DFT results

Q: What does r2SCAN give for monoclinic Ba4PI4Br [C2/m] (-0.8% biaxial strain in the (100) plane)?
A: The static dielectric constant ε_0 is 8.3.

Q: What does r2SCAN+D4 give for rhombohedral Ba4TeSe3 [R-3m]?
A: The static dielectric constant ε_0 is 12.1.

Task: estimate the r2SCAN result for monoclinic CaPb2Br5Cl [Cm].
Answer: static dielectric constant ε_0 13.4

Q: What does r2SCAN+D3(BJ)-ATM give for CaO2 [Pna21] (-2% biaxial strain in the (001) plane)?
A: The static dielectric constant ε_0 is 8.5.

Q: What does PBEsol give for cubic SiN2 [Pa-3] (-1.2% biaxial strain in the (001) plane)?
A: The static dielectric constant ε_0 is 10.8.

Task: estimate the PBEsol result for cubic AlNbO4 [F-43m].
Answer: static dielectric constant ε_0 3.8
As measured, AlNbO4 (C2/m) has a static permittivity of 12 (ceramic, microwave frequency).

Q: What does PBEsol give for orthorhombic BaZnO2 [Cmcm]?
A: The static dielectric constant ε_0 is 19.5.

Task: estimate the PBEsol result for monoclinic Ba2HgO2Cl2 [C2/m].
Answer: static dielectric constant ε_0 11.3

Q: What does r2SCAN give for vacancy-ordered double perovskite Rb2SnCl6 [Fm-3m] (+1% uniaxial strain along [001])?
A: The static dielectric constant ε_0 is 6.5.

Q: What does PBEsol give for monoclinic YTl2BiSe4 [P2/m] (remark: doubtful)?
A: The static dielectric constant ε_0 is 42.1.

Task: estimate the AM05 result for TiPdGe [F-43m].
Answer: static dielectric constant ε_0 26.3

Q: What does r2SCAN give for monoclinic SrZn2F6 [C2/m] (+1.2% biaxial strain in the (001) plane)?
A: The static dielectric constant ε_0 is 7.6.

Task: estimate the PBEsol result for trigonal TiSi2C3 [P3m1] (remark: doubtful).
Answer: static dielectric constant ε_0 16.8

Task: estimate the r2SCAN result for tetragonal Be2CuAlTe4 [I-42m] (at 4.5 GPa).
Answer: static dielectric constant ε_0 9.0

Task: estimate the r2SCAN result for monoclinic BaSrZnO2Br2 [Cm].
Answer: static dielectric constant ε_0 10.8

Q: What does PBEsol give for post-perovskite MgGeO3 (+2% biaxial strain in the (010) plane, other dimensions held)?
A: The static dielectric constant ε_0 is 34.6.
Measurements on unstrained MgGeO3 (Pbca) find a static permittivity of 6.8 (polycrystal, microwave dielectric measurement).

Q: What does r2SCAN+D4 give for trigonal Ba2SeH2 [P-3m1] (at 4 GPa)?
A: The static dielectric constant ε_0 is 9.0.

Q: What does r2SCAN+D4 give for orthorhombic MgCd3S3Te [Pmn2_1]?
A: The static dielectric constant ε_0 is 8.7.

Task: estimate the r2SCAN result for rhombohedral AuAlSe2 [R-3m] (on the lattice of AuAlS2).
Answer: static dielectric constant ε_0 9.6

Q: What does r2SCAN give for Na2SrGeCl6 [R3] (on the lattice of Ag2SrGeCl6)?
A: The static dielectric constant ε_0 is 12.6.

Task: estimate the r2SCAN+D4 result for CsAcTeSe [R3m].
Answer: static dielectric constant ε_0 10.8

Q: What does PBEsol give for tetragonal KNaZn2P2 [P4mm] (remark: doubtful)?
A: The static dielectric constant ε_0 is 16.3.

Task: estimate the r2SCAN+D4 result for CsH2N [P21/m].
Answer: static dielectric constant ε_0 15.1

Q: What does r2SCAN give for tetragonal LuSeF [P4/nmm]?
A: The static dielectric constant ε_0 is 17.8.